First-principles data

formula; symmetry; system; functional; remark; result; measured
InSc3N2As2; P3m1; -; DFT-PBEsol; -; ΔH_f -0.71 eV atom⁻¹; -
SrAu2Al2; I4/mmm; -; rev-vdW-DF2; -; ΔH_f -0.70 eV atom⁻¹; -
CoCuSn2; P-3m1; -; DFT-r2SCAN; -; resistivity ρ at 300 K 12.1 μΩ cm; -
Sr2HfSe4; I4/mmm; -; DFT-HSE06; -; volume 29.5 Å3/atom; -
SnSi2; Imma; -1.5% biaxial strain in the (001) plane; DFT-r2SCAN; -; "density of electronic states g(E) within roughly 0.2 eV on either side of the Fermi level 0.110 states/eV per atom; strain energy E_s 4.350 meV per atom; mean biaxial stress (tension positive) -1.874 GPa"; -
Li2Tl2STe3; C2; -; DFT-HSE06; -; lowest zone-center optical phonon frequency (negative if imaginary) 42.40 cm-1; -
wurtzite GaP; -; at 1 GPa; RS-DDH; -; calculated minimum vertical band gap 2.122 eV; GaP (P63mc): band gap = 2.19 eV (nanostructure, film, 10 K, photoluminescence excitation)
LuCuSi; P63mc; -; DFT-HSE06; -; ΔH_f -0.69 eV atom⁻¹; -
Ac4Se3STe2; Cm; -; DFT-PBEsol; doubtful; electron effective mass 0.41 m0; -
Au5In; R32; -; DFT-r2SCAN; -; volume 18.1 Å3/atom; -
Zr4CuZn; P4/mmm; -; OFR2; -; density of electronic states g(E) within roughly 0.2 eV on either side of the Fermi level 0.870 states/eV per atom; -
Sc2CuAl; Amm2; -; DFT-HSE06; -; calculated bandgap 0.00 eV; -